DFT results

Within LDA, NiAsSe in P213 (at 4 GPa) is found to have a calculated E<sub>gap</sub> of 0.00 eV.

Experiment gives H2CdO2 (P-3m1) a band gap of 4.45 eV (nanostructure, 40 nm, optical absorption). H2CdO2 in P-3m1 (-0.5% biaxial strain in the (0001) plane) was studied in GW (G0W0 from PBE), where its calculated E<sub>gap</sub> equals 3.53 eV.

Within GLLB-SC, HfGe4SiN8 in R3m is found to have a calculated E<sub>gap</sub> of 3.14 eV.

monoclinic lanthanum yttrium oxide (La<sub>3</sub>YO<sub>6</sub>) in #6 ((001)-plane biaxial strain: -1.5%, cell clamped out of plane) was studied in HSE06@PBE, where its calculated E<sub>gap</sub> equals 5.55 eV.

Within PBEsol, WN2 in P-6m2 (+2% uniaxial strain along [1-100], other dimensions held) is found to have a calculated E<sub>gap</sub> of 1.12 eV.

tetragonal CHfNNb in #123 was studied in PBEsol, where its calculated E<sub>gap</sub> equals 0.00 eV.

Within HSE06@PBE, ZnSiO3 in Cm is found to have a calculated E<sub>gap</sub> of 2.97 eV.

Within RPBE, FeNi2O4 in Fd-3m (+1.6% biaxial strain in the (001) plane) (remark: doubtful) is found to have a calculated E<sub>gap</sub> of 0.00 eV.

trigonal Ni<sub>4</sub>Ag<sub>5</sub>Sn<sub>3</sub> intermetallic in #156 (at 1.5 GPa) was studied in PBEsol, where its calculated E<sub>gap</sub> equals 0.00 eV.

Within MS2, trigonal Ge<sub>3</sub>SeTe<sub>2</sub> in #164 is found to have a calculated E<sub>gap</sub> of 0.33 eV.

Within PBE, trigonal C<sub>3</sub>Ge<sub>3</sub>Sn<sub>2</sub> in #156 is found to have a calculated E<sub>gap</sub> of 0.00 eV.

monoclinic GeO<sub>6</sub>Si<sub>2</sub> in #5 was studied in GW (G0W0 from PBE), where its calculated E<sub>gap</sub> equals 7.83 eV.

Within PBE, rhombohedral hafnium tin sulfide (HfSn<sub>3</sub>S<sub>8</sub>) in #166 (-0.5% [1-100] uniaxial strain) (remark: doubtful: the k-points may have missed a band edge, or a crossing of bands) is found to have a calculated E<sub>gap</sub> of 0.71 eV.

double perovskite Cs2AgAsCl6 in Fm-3m (+1.2% uniaxial strain along [001]) was studied in HSE06@PBE, where its calculated E<sub>gap</sub> equals 2.27 eV.

Mg4InNbO8 in I-4 was studied in PBE, where its calculated E<sub>gap</sub> equals 2.68 eV.

Within HSE06, AuAlAsBr in R3m (on the lattice of AuAlAsCl) is found to have a calculated E<sub>gap</sub> of 1.88 eV.

Within GFN1-xTB (tight binding), rhombohedral ordered Sn<sub>0.2</sub>Si<sub>0.8</sub>C in #160 (biaxially strained by +1.2% in the (11-20) plane) is found to have a calculated E<sub>gap</sub> of 1.74 eV.

When BP (F-43m) is measured, the band gap is 2.0 eV (298 K). zinc-blende BP in F-43m was studied in PBE0, where its calculated E<sub>gap</sub> equals 2.68 eV.

Within PBEsol, monoclinic Co<sub>3</sub>Al<sub>5</sub> intermetallic in #6 (biaxially strained by +2% in the (001) plane) is found to have a calculated E<sub>gap</sub> of 0.00 eV.

Within PBE0@PBE, monoclinic ordered CsO<sub>3</sub>I<sub>0.5</sub>Br<sub>0.5</sub> in #8 is found to have a calculated E<sub>gap</sub> of 5.18 eV.

Within PBEsol+D3(BJ), orthorhombic lithium carbide (LiC) in #71 is found to have a calculated E<sub>gap</sub> of 3.19 eV.

Within r²SCAN, cubic perovskite MoO<sub>3</sub>Pb in #221 (at 2 GPa) is found to have a calculated E<sub>gap</sub> of 0.00 eV.

Within LDA (VWN), trigonal ordered WSe<sub>0.5</sub>Te<sub>1.5</sub> in #156 (biaxially strained by -2.4% in the (0001) plane) is found to have a calculated E<sub>gap</sub> of 0.61 eV.

tetragonal CMg<sub>2</sub>Na<sub>2</sub>S in #99 (biaxially strained by -1.5% in the (001) plane) was studied in HSE06@PBE, where its calculated E<sub>gap</sub> equals 1.52 eV.